Computed values

- BaLaNO [R3m, #160]: HSE06 computed widest gap near the Fermi level 1.903 eV, computed gap between filled and empty levels 1.903 eV
- SrClBr [P4/nmm, #129], Br(Cl)^{0}, 24-atom simulation cell: HISS computed widest gap near the Fermi level 5.954 eV, computed gap between filled and empty levels 5.954 eV
- MgSe2 [R-3m, #166], v(Mg)^{0}, 24-atom simulation cell: HSE06 (remark: doubtful: the cell's symmetry or starting geometry may have kept it from a lower structure) computed widest gap near the Fermi level 0.657 eV, computed gap between filled and empty levels 0.000 eV
- Ba2HgAsBi [Cc, #9], v(As)^{0}, 30-atom simulation cell: HSE06 computed widest gap near the Fermi level 0.273 eV, computed gap between filled and empty levels 0.000 eV
- AgCuZnSiTe4 [I-4, #82]: r2SCAN computed widest gap near the Fermi level 0.441 eV, computed gap between filled and empty levels 0.441 eV
- magnesium peroxide (MgO2) [Pa-3, #205], B(O), site fraction 1/32: DSH (remark: doubtful: the run may have ended in a false, metastable or unconverged electronic or spin state) computed widest gap near the Fermi level 4.533 eV, computed gap between filled and empty levels 0.000 eV, largest spin moment on one atom 0.202 μB; vs experiment: MgO2 (Pa-3): optical gap 4.41 eV (nanostructure, UV-Vis absorption)
- MgGd3AlS7 [P63, #173], Mg(Gd)^{0}, 24-atom simulation cell: HISS computed widest gap near the Fermi level 2.828 eV, computed gap between filled and empty levels 0.266 eV, net spin moment of the cell 34 μB, largest spin moment on one atom 7.019 μB
- B-niobium(V) oxide, La(Nb), site fraction 1/8: HSE06 computed widest gap near the Fermi level 2.520 eV, computed gap between filled and empty levels 2.520 eV, net spin moment of the cell 2 μB, largest spin moment on one atom 1.107 μB; vs experiment: undoped Nb2O5 (phase not stated): band gap 3.48 eV
- CsCr5S8 [C2/m, #12]: r2SCAN0 (remark: not the ground state) computed widest gap near the Fermi level 2.635 eV, computed gap between filled and empty levels 2.635 eV, largest spin moment on one atom 3.022 μB
- WMo3Se7Te [Pm], neutral Se vacancy (site 7 of 7), 24-atom cell: GW (G0W0@r2SCAN) computed widest gap near the Fermi level 0.776 eV, computed gap between filled and empty levels 0.776 eV
- Bi2Si3O9 [P63/m, #176]: LDA computed widest gap near the Fermi level 3.647 eV, computed gap between filled and empty levels 3.647 eV
- Hf2ZrNi4Sb4 [I-42m, #121], Co(Ni), site fraction 1/16: HSE06 computed widest gap near the Fermi level 0.787 eV, computed gap between filled and empty levels 0.787 eV, net spin moment of the cell 1 μB, largest spin moment on one atom 1.254 μB
- wurtzite ZnS [P63mc]: revM06 computed widest gap near the Fermi level 5.069 eV, computed gap between filled and empty levels 5.069 eV; vs experiment: band gap 3.91 eV (2H, 2 K, gap at Gamma)
- Rb3WO3F3 [R3, #146]: PBE0 computed widest gap near the Fermi level 6.996 eV, computed gap between filled and empty levels 6.996 eV
- In2GaAl3P6 [C2, #5], Al(In)^{0} (site 1 of 2), 36-atom simulation cell: N12-SX computed widest gap near the Fermi level 2.454 eV, computed gap between filled and empty levels 2.454 eV
- MgCdZn2O4 [I-4, #82], Ga(Cd), site fraction 1/5: HLE16 computed widest gap near the Fermi level 2.728 eV, computed gap between filled and empty levels 0.000 eV
- Mg2CdZn2Te5 [P1, #1], Hg(Zn) (site 1 of 2), site fraction 1/6: PBEsol+D3(BJ) computed widest gap near the Fermi level 1.005 eV, computed gap between filled and empty levels 1.005 eV
- PbCd3SSe3 [Pmm2]: HSE06 computed widest gap near the Fermi level 1.570 eV, computed gap between filled and empty levels 1.570 eV
- Mg3Nb6O11 [P-3m1]: r2SCAN computed widest gap near the Fermi level 0.502 eV, computed gap between filled and empty levels 0.502 eV
- ordered ZnS0.25Se0.75 [Cm, #8], v(Se)^{0} (site 2 of 3), 32-atom simulation cell: GW (G0W0@r2SCAN) computed widest gap near the Fermi level 3.016 eV, computed gap between filled and empty levels 3.016 eV
- Ag4BC23F20 [Imm2, #44]: HSE06+D3(BJ) computed widest gap near the Fermi level 2.352 eV, computed gap between filled and empty levels 1.254 eV, largest spin moment on one atom 0.140 μB
- ordered MoS1.75Se0.25 [P3m1, #156], v(S)^{0} (site 5 of 7), 36-atom simulation cell: HSE06@PBE computed widest gap near the Fermi level 0.738 eV, computed gap between filled and empty levels 0.738 eV
- wurtzstannite CZTS, Br(S) (site 1 of 3), site fraction 1/16: HSE06 computed widest gap near the Fermi level 0.636 eV, computed gap between filled and empty levels 0.507 eV, net spin moment of the cell 1 μB, largest spin moment on one atom 0.178 μB
- MgCd2Hg4Te7 [P1], In substituting for Hg (site 2 of 4), 1 in 8: HSE06 computed widest gap near the Fermi level 0.640 eV, computed gap between filled and empty levels 0.000 eV
- ordered In0.25Ga0.75Te [P63mc, #186], Al(Ga) (site 3 of 3), site fraction 1/18: HSE06+D3(BJ) computed widest gap near the Fermi level 0.961 eV, computed gap between filled and empty levels 0.961 eV
- stannite copper cadmium tin selenide: HSE06 (remark: doubtful) computed widest gap near the Fermi level 0.618 eV; vs experiment: band gap 0.89 eV
- TiSnSe4 [P-3m1, #164], Hf(Sn), site fraction 1/8: HSE06+D3(BJ) computed widest gap near the Fermi level 0.312 eV, computed gap between filled and empty levels 0.312 eV
- Hf2ZrTiO8 [C2/m], neutral Zr-on-Hf antisite, 36-atom cell: HSE06 computed widest gap near the Fermi level 4.165 eV, computed gap between filled and empty levels 4.165 eV
- Pb3Zn2S5 [C2/m], neutral H interstitial, 30-atom cell: HSE06 computed widest gap near the Fermi level 1.204 eV, computed gap between filled and empty levels 0.000 eV
- barium zirconate (BaZrO3) [I4/mcm, #140]: WC computed widest gap near the Fermi level 3.049 eV, computed gap between filled and empty levels 3.049 eV; vs experiment: BaZrO3 (perovskite, Pm-3m): band gap 5.0 eV (powder, optical spectroscopy)
- Sr2OsO6 [P-3, #147], v(O)^{0}, 27-atom simulation cell: B1WC computed widest gap near the Fermi level 0.901 eV, computed gap between filled and empty levels 0.825 eV, net spin moment of the cell 1.998 μB, largest spin moment on one atom 0.565 μB
- MgAu2O4 [C2/c, #15], Au(Mg)^{0}, 28-atom simulation cell: DD-RSH-CAM computed widest gap near the Fermi level 2.601 eV, computed gap between filled and empty levels 2.601 eV, net spin moment of the cell 1 μB, largest spin moment on one atom 0.599 μB